Task: estimate the rev-vdW-DF2 result for TiMoReS6 in No. 8 (uniaxial strain ε = +2.4% along [100]).
Answer: V/N 18.0 A^3/atom

Task: estimate the PBEsol result for Cs4IrS4 in No. 12 (uniaxial strain ε = -1.5% along [100]) (remark: not the ground state).
Answer: V/N 34.3 A^3/atom

Q: What does r²SCAN give for Ca3Au2Zn2Sb4 in No. 164 (biaxial ε∥ = -1.2%, (0001) plane)?
A: The V/N is 25.4 A^3/atom.

Q: What does r²SCAN give for AgSn2Sb in No. 166?
A: The V/N is 26.2 A^3/atom.

Task: estimate the PET-MAD-S 1.6 (machine-learned potential) result for ScGaAl2N4 in No. 65 (under an applied pressure of 6 GPa).
Answer: V/N 9.1 A^3/atom

Task: estimate the MACE-MPA-0+D3(BJ) (machine-learned potential) result for HfSn3O8 in No. 65.
Answer: V/N 12.4 A^3/atom

Q: What does SevenNet-l3i5 (machine-learned potential) give for Ca2LaIn9 in I4/mmm?
A: The V/N is 26.9 A^3/atom.

Q: What does PBEsol give for Mg3NbIr4 in Cmmm?
A: The V/N is 15.0 A^3/atom.

Q: What does r²SCAN give for Sn5STe4 in No. 160?
A: The V/N is 31.2 A^3/atom.

Task: estimate the r²SCAN result for Ni2Ag2In5Bi in No. 156.
Answer: V/N 21.2 A^3/atom

Q: What does HSE06 give for Hf2Mo in No. 12?
A: The V/N is 19.9 A^3/atom.

Q: What does PBEsol give for CaCoNiGe2 in No. 119 (biaxial ε∥ = -1%, (001) plane)?
A: The V/N is 15.7 A^3/atom.

Task: estimate the r²SCAN result for LaYFe2CGe2 in No. 8 (uniaxial strain ε = +1% along [100]).
Answer: V/N 17.3 A^3/atom

Task: estimate the r²SCAN result for NaCrTe2 in R-3m.
Answer: V/N 31.7 A^3/atom

Q: What does PBEsol give for ScTi2NiO6 in No. 146?
A: The V/N is 10.4 A^3/atom.

Q: What does MACE-MPA-0 (machine-learned potential) give for Ba4CdO5 in I4/m?
A: The V/N is 20.2 A^3/atom.

Q: What does PET-OMat-S (machine-learned potential) give for MgCo2BiO6 in No. 146 (under an applied pressure of 8 GPa)?
A: The V/N is 9.9 A^3/atom.

Q: What does PBEsol+D3(BJ) give for germanium dioxide in No. 225?
A: The V/N is 8.9 A^3/atom.
In the lab, GeO2 (P42/mnm) shows a volume of 9.21 Å³/atom (diffraction).

Task: estimate the HSE06 result for Fe11Si5 in No. 221 (remark: doubtful).
Answer: V/N 11.9 A^3/atom

Task: estimate the PBEsol result for Ag2CdSiS2Se2 in C2 (-1.6% biaxial strain in the (001) plane).
Answer: V/N 22.8 A^3/atom

Task: estimate the PBEsol result for Y6As5S in No. 12 (biaxial ε∥ = +1%, (001) plane).
Answer: V/N 23.5 A^3/atom

Q: What does HSE06+D3 give for Sn2O3H2 in No. 148?
A: The V/N is 14.5 A^3/atom.

Q: What does PBEsol give for alpha-tantalum hemicarbide in No. 164?
A: The V/N is 13.6 A^3/atom.
As measured, it has a volume of 13.77 Å³/atom (293 K, diffraction).

Q: What does HSE06 give for Li4UO5 in No. 87 (biaxial ε∥ = +2.25%, (001) plane)?
A: The V/N is 10.3 A^3/atom.